First-principles data

Formula, Symmetry, Case, Theory, Remark, Top optical phonon [cm-1], experiment
SrZnVO4, I4mm, -, PET-OMat-S (machine-learned potential), without LO-TO splitting, 871, -
AlB3N2P2, Pmm2, -, GFN1-xTB (tight binding), without LO-TO splitting, 1295, -
B2NAs, P-4m2, -, GFN1-xTB (tight binding), without LO-TO splitting, 851, -
ordered Ge0.25Si0.75, P-4m2, +1.2% isotropic strain within the (100) plane, Tersoff (force field), without LO-TO splitting, 510, "Ge0.25Si0.75 (diamond-type random alloy, Fd-3m): highest zone-centre phonon 502 cm⁻¹ (film, 300 K, Raman scattering)"
Al2NP, P3m1, at 10 GPa, PBE, without LO-TO splitting, 758, -
Zr3Ta2Si3, P63/mcm, -, MACE-MPA-0 (machine-learned potential), without LO-TO splitting, 353, -
HgF2, Fm-3m, at p = 5 GPa, PBEsol, without LO-TO splitting, 261, -
beta′-AgZn, -, -, PET-OMat-S (machine-learned potential), without LO-TO splitting, 144, -